First-principles data

ScAl$_{2}$P$_{6}$ in P6/mmm, No. 191
functional: MACE-MPA-0 (machine-learned potential)
remark: doubtful: it relaxed to a cell whose proportions differ from the given one's by over 8%
lowest optical phonon at the zone centre (negative if imaginary): -147.0 cm⁻¹

Ru$_{2}$Al$_{3}$ in I4/mmm, No. 139, at 2.5 GPa
functional: CHGNet 0.3.0 (machine-learned potential)
volume: 13.7 Å³ per atom

Na4MgSi2Se6 in C2, -3% uniaxial strain along [100]
functional: MS1
remark: doubtful
hole mass (harmonic mean over directions): 1.530 m_e

C$_{28}$H$_{24}$N$_{2}$O$_{4}$S$_{4}$ in P-1, No. 2
functional: rVV10
remark: doubtful: the cell isn't fully relaxed
volume: 10.0 Å³ per atom
experiment: volume 10.78 Å³/atom (296 K, diffraction)

Cu$_{3}$CS$_{4}$ in I-42m, No. 121, uniaxially strained by +1% along [001]
functional: r²SCAN-L
remark: doubtful: the average over energy may be far from the value at the Fermi level itself, and can even change the other way
density of states within about 0.2 eV of the Fermi level: 0.650 states/eV per atom

MnRuZn$_{4}$ in Immm, No. 71
functional: MACE-MPA-0 (machine-learned potential)
remark: not the ground state
volume: 14.0 Å³ per atom

Mn$_{5}$Ni in Pmmm, No. 47
functional: SevenNet-l3i5 (machine-learned potential)
volume: 11.4 Å³ per atom

MnAl6 in Cmcm, +2.4% shear strain between [001] and [100]
functional: HISS
theoretical band gap: 0.00 eV
experiment: unstrained MnAl6 (Cmcm): band gap 0 eV (metallic, no gap)